DFT results

compound & space group & case & measured & functional & result \\
\hline
ZnReN$_2$ & P6$_3$/mmc & - & - & r2SCAN & D$_{calc}$ 10.81 g/cc; cohesion energy 4.56 eV atom⁻¹; Fermi-level density of states 0.25 per eV per atom \\
SrLaCuCoO$_5$ & Pmm2 & - & - & r2SCAN & formation energy -2.2 eV atom⁻¹ \\
BaAuF & P4/nmm & - & - & HSE06 & total magnetic moment per atom 0.0 μB per atom \\
CuFe$_2$S$_3$ & Imm2 & - & CuFe2S3 (Pnma): ordered moment = 3.2 μB (for Fe, roughly) & r2SCAN & maximum local magnetic moment 3.27 μB; saturation magnetization 0.00 T; absolute value of the spin polarization at E$_F$ 0.0 %; energy of the lowest non-ferromagnetic order relative to the ferromagnetic state -275 meV per magnetic atom \\
Cs2AgH & R-3m & - & - & HSE06 & calculated minimum direct energy gap 1.51 eV \\
Ba$_2$CrO$_4$ & C2/m & - & Ba2CrO4 (Pna21): volume = 16.76 Å³/atom (diffraction) & r²SCAN+U & volume per atom 17 Å³/atom \\
rock-salt CoO & Fm-3m & transition: Néel & Néel temperature = 293 K (rocksalt, bulk) & r²SCAN+U fit to orders, Monte Carlo & T_N (fit to magnetic configurations) 283 K \\
CaYCo$_2$O$_6$ & Amm2 & - & - & r2SCAN & volume per atom 10 Å³/atom \\